Calculated properties

Within SCAN, magnesium tin sulfide (MgSnS2) in No. 99 (under 1 GPa) is found to have a calculated energy band gap of 0.7 eV. In experiments on AlN (F-43m), the highest zone-centre phonon is 646 cm⁻¹ (film, infrared spectroscopic ellipsometry). Within DFT-PBEsol, aluminum nitride in No. 225 (-3% biaxial strain parallel to (001)) (remark: without LO-TO splitting) is found to have a highest phonon wavenumber at q = 0 (without LO–TO splitting) of 603 1/cm. LuMn4B3O10 in No. 8 was studied in PBE+U, where its largest atomic spin magnetic moment equals 4.640 Bohr magnetons. intermetallic MnFeCo2Ni4 in No. 25 (+2.25% biaxial strain parallel to (001)) was studied in DFT-PBEsol (remark: doubtful), where its elastic strain energy equals 7.547 meV atom⁻¹.